Computed values

Calculations on cubic Al3BSb4 in P-43m, cubic (-3% [001] uniaxial strain, lateral dimensions fixed) with GGA-PBE yield a strain energy per atom of 6.872 meV/atom and a uniaxial normal stress (compression negative) of -2.755 GPa.
With r²SCAN, we obtain for Fe3Co2Cu7 in P-4m2 (at 16 GPa) a near-Fermi-level density of states (DOS, window half-width ≈ 0.4 eV) of 0.689 states/eV per atom, a spin polarization around the Fermi energy of -63.28 % and a largest local magnetic moment (spin contribution) of 2.866 μ_B.
Calculations on Cr3P in I-42m with r²SCAN yield a ΔH_f of -0.14 eV/atom. When Cr3P (I-4) is measured, the formation enthalpy is -0.477 eV per atom (give or take 0.017, at 298 K, from vapour pressures by Knudsen effusion).
Calculations on orthorhombic In2Al2PSb3 in Pmm2, orthorhombic with GGA-PBE (remark: doubtful: the gap is so narrow that the bands may be inverted) yield a hole conductivity effective mass (directional harmonic mean) of 0.063 m0.
Calculations on rhombohedral GaAlPSb in R3m, rhombohedral (biaxial ε_∥ = -1%, (0001) plane) with GGA-PBE yield an ε_⊥ (normal to the (0001) plane) of 0.461 %.
With GGA-PBE, we obtain for tetragonal BaZnAsF in P4/nmm, tetragonal a calculated band gap E_g of 0.26 eV.
Calculations on TiSiGe in F222 with DFT-LDA yield a near-Fermi-level density of states (DOS, window half-width ≈ 0.2 eV) of 0.375 states/eV per atom.
With GGA-PBEsol, we obtain for monoclinic Cs2HgBr4 in P2_1, monoclinic (in the Cs2HgI4 lattice) (remark: doubtful) a hole conductivity effective mass (directional harmonic mean) of 1.677 m0.
With r²SCAN+rVV10, we obtain for monoclinic Mo4S4Se3Te in Pm, monoclinic (remark: doubtful) an electron effective mass m* of 0.60 m0.
Calculations on rhombohedral B2PSb in R3m, rhombohedral with r²SCAN+D3(BJ) (remark: doubtful: it includes the strain energy of another functional's geometry) yield a ΔH_f of 0.07 eV/atom.
Calculations on trigonal ZrHf2C3 in P-3m1, trigonal with GGA-PBEsol yield a ρλ along the c-axis of 28.42 10⁻¹⁶ Ω m².
Calculations on orthorhombic FePdB in Ima2, orthorhombic with MACE-MPA-0 (machine-learned potential) (remark: without LO-TO splitting) yield a highest-frequency Γ mode without LO–TO splitting of 418 cm^-1.
Calculations on trigonal PbSi2 in P3m1, trigonal with r²SCAN yield a K_0 of 59 GPa.
Calculations on rhombohedral NaNbO3 in R3m, rhombohedral (biaxial ε_∥ = +1.5%, (0001) plane) with r²SCAN yield a calculated smallest direct gap of 3.931 eV. Measurements on unstrained NaNbO3 (Pbcm) find a smallest direct gap of 4.45 eV (295 K, spectroscopic ellipsometry).
With GGA-PBE, we obtain for tetragonal NaGdO2 in I4_1/amd, tetragonal ((001) in-plane biaxial strain of +3%, no out-of-plane cell relaxation) (remark: without LO-TO splitting) a highest-frequency Γ mode without LO–TO splitting of 393 cm^-1.
With MACE-MPA-0 (machine-learned potential), we obtain for B2 AlRu in Pm-3m a mean atomic volume of 13.6 Å³/atom. As measured, it has a volume of 13.39 Å³/atom (diffraction).
Calculations on tetragonal Sr2RuNbO6 in P4/mcc, tetragonal with MACE-MPA-0 (machine-learned potential) yield a ΔH_f of -2.50 eV/atom.
With EAM (force field), we obtain for tetragonal ordered W0.875Mo0.125 in P-4m2, tetragonal (uniaxial strain ε = +1.6% along [001]) a mean atomic volume of 16.8 Å³/atom.
With MACE-MPA-0 (machine-learned potential), we obtain for hexagonal HfSiC2 in P6_3mc, hexagonal (remark: doubtful: it relaxed to a cell whose proportions differ from the given one's by over 8%) a lowest optical phonon frequency at Γ (imaginary shown as negative) of 57.84 cm^-1.
Calculations on an atomically thin sheet of BiSb3Se6 with GGA-PBE yield an ionization energy of 5.60 eV.
Calculations on tetragonal BiYO2Te in I4mm, tetragonal with HSE06@PBE yield a calculated band gap E_g of 1.57 eV.
Calculations on In5GaAl2P6Sb2 in Pm with r²SCAN yield a ΔH_f of -0.33 eV/atom.
Calculations on ScPb2NbO6 in P4/mmm with MACE-MPA-0 (machine-learned potential) (remark: without LO-TO splitting) yield a highest-frequency Γ mode without LO–TO splitting of 715 cm^-1.
With PW91, we obtain for NiAs-type NiTe in P6_3/mmc, hexagonal ((0001) in-plane biaxial strain of -1.5%, no out-of-plane cell relaxation) (remark: doubtful) a ⟨v_F⟩ of 4.868 10⁵ m/s.